Calculated properties

HSE06 gives the potassium sodium indium fluoride KNaIn2F6 (Pc, no. 7) a computed smallest direct gap of 4.68 eV and a computed fundamental gap including spin–orbit effects of 4.56 eV.

r2SCAN predicts that SrZr3N4 (R-3m) has an average surface energy γ_avg of the Wulff particle of 1.20 J/m2, a fractional area of the dominant set of symmetry-equivalent faces on the Wulff polyhedron of 77 %, an ECS flatness of 1.2, an elongation of the crystal's equilibrium form of 1, an equilibrium morphology sphericity of 0.84 and a formation energy of a 5 nm nanoparticle of -1.616 eV/atom.

r2SCAN predicts that the calcium lead tungsten oxide CaPbW2O8 (I-4, no. 82) has an E_f of -2.47 eV/atom.

r2SCAN gives interstitial Cu in MoTeO6 (Pc) a relaxation volume of one Cu interstitial of 15.6 Å³ and a net cell magnetic moment change ΔM for one added Cu atom of 0.00 μ_B.

r2SCAN predicts that the (010) surface of Ta2FeOsAl2 (Cmcm) has a surface energy per unit area of 2.63 J/m2.

r2SCAN predicts that the dysprosium ruthenium gallium silicide Dy2Ru2GaSi3 (P2_1/m, no. 11) has an E_f of -0.88 eV/atom.

PBEsol gives the iridium copper germanide Ir2CuGe (Fm-3m, no. 225) a mass per unit volume of 16.34 g/cm^3, an energy relative to the most stable decomposition products of 71 meV per atom and an electronic density of states at the Fermi level N(E_F) of 0.33 per eV per atom.

r2SCAN gives the (111) facet of neodymium copper antimonide Nd4Cu3Sb8 (P-42m, no. 111) a surface energy per unit area of 0.79 J/m2.

a learned potential, on slabs that it relaxed and DFT didn't predicts that Ba2SrNiNb2O9 (P-3m1) has an average surface energy of the equilibrium crystal shape from slabs relaxed with a machine-learned potential rather than DFT of 1.23 J/m2, a fractional contribution of the dominant facet family to the Wulff surface area, using MLFF-relaxed rather than DFT-relaxed slabs of 45 %, an equilibrium morphology flatness from MLFF-optimised slabs without DFT re-optimisation of 1.13, an elongation of the equilibrium crystal shape from slabs relaxed with a machine-learned potential rather than DFT of 1 and a sphericity of the equilibrium crystal shape from slabs relaxed with a machine-learning potential rather than DFT of 0.95.

r2SCAN predicts that Ti13Sn8N7 (R-3m) has a modulus of elasticity in shear of 67 GPa and an elastic modulus of 170 GPa.

HSE06 gives Li3SrCaPN4 (P21/m) a mean atomic volume of 11.6 Å3/atom.

r2SCAN gives the (0001) facet of intermetallic AgAu5 (R32, no. 155) a surface energy per unit area of 0.87 J/m2.

HSE06 predicts that the calcium zinc nitride Ca2ZnN2 (I4/mmm, no. 139) has a computed smallest direct gap of 1.97 eV. In experiments on Ca2ZnN2 (I4/mmm), the smallest direct gap is 1.9 eV (crystalline Ca2ZnN2, powder).

r2SCAN+rVV10 gives the magnesium hafnium selenide Mg2HfSe4 (P4_122, no. 91) a bulk modulus B of 62 GPa.

PBEsol with ACBN0's U's gives the potassium mercury fluoride KHgF3 (Pnma, no. 62) a computed energy gap E_g at the ACBN0 level of 2.61 eV.

r2SCAN+rVV10 gives Cu in an interstitial position (Cu_i) in PbHg10Ge4Te20 (I-4, no. 82) (remark: may include the filling of a band) a binding energy E_b of one inserted Cu atom of -0.19 eV.

r2SCAN+rVV10 predicts that the barium oxide BaO (P-6m2, no. 187) has a mean atomic volume of 20.2 Å3/atom.

r2SCANh gives the nickel manganese oxide Ni27MnO28 (C2/m, no. 12) an E_f of -1.50 eV/atom.

r2SCAN+U predicts that MnAs2O4 (P4_2/mbc, no. 135) has an E_f of -1.57 eV/atom.

PBEsol predicts that spinel Sn3N4 (Fd-3m) has a mass per unit volume of 7.41 g/cm^3 and an energy relative to the most stable decomposition products of 92 meV per atom. In experiments on Sn3N4 (Fd-3m), the density is 7.42 g/cm³ (γ, spinel).

r2SCAN+rVV10 predicts that the lead scandium sulfide PbSc4S3 (I4/mmm, no. 139) has an E_f of -1.64 eV/atom.

r2SCAN gives PbBiAl2O5F (P4/m, no. 83) a modulus of elasticity in shear of 36 GPa and an elastic modulus of 89 GPa.

HSE06 predicts that half-Heusler ScPtSb (F-43m, no. 216) has a computed smallest direct gap of 1.40 eV.

r2SCAN predicts that the calcium zinc silicide Ca3ZnSi2 (Pnma, no. 62) has a mean atomic volume of 24.9 Å3/atom.

r2SCAN gives the (0001) surface of Sc9Hf4Al7C16 (R3m) a r²SCAN adsorption energy E_ads of molecularly adsorbed CH4 of -0.23 eV.

r2SCAN+U+rVV10 predicts that Ca7MnTaW7O32 (P1, no. 1) has a computed bandgap energy of 1.38 eV.

r2SCAN+rVV10 gives the (111) facet of hafnium zinc nitride Hf3Zn3N (Fd-3m, no. 227) a surface energy per unit area of 2.17 J/m2.

r2SCAN predicts that a dilute solid solution of copper in Ti2CN (P6_3/mmc, no. 194) has an E_sol(Cu) of 2.88 eV, a heat of solution of copper at its solubility limit of 2.88 eV, a Cu solute misfit volume ΔV of 0.7 Å³ and a solution enthalpy difference (at saturation minus from the element) of 0.00 eV.

r2SCAN+rVV10 predicts that NaLiTe (Pnma) has a net magnetization of 0.00 μB/atom.

HSE06 gives chalcopyrite CuInTe2 a computed smallest direct gap of 0.97 eV and a computed fundamental gap including spin–orbit effects of 0.72 eV. Experimentally, it has a band gap of 1.06 eV and a band gap of 0.95 eV (chalcopyrite, 298 K).

r2SCAN gives a neutral Sb vacancy (V_Sb) in zirconium ruthenium antimonide Zr6RuSb2 (P-62m, no. 189) (Sb-rich limit) a formation energy of 4.29 eV.

HSE06 gives orthorhombic perovskite NaZnF3 an E_f of -2.66 eV/atom. Measurements on it find a formation enthalpy of -1341 kJ/mol (powder, 298 K, quantitative DTA of the reaction NaF + ZnF2).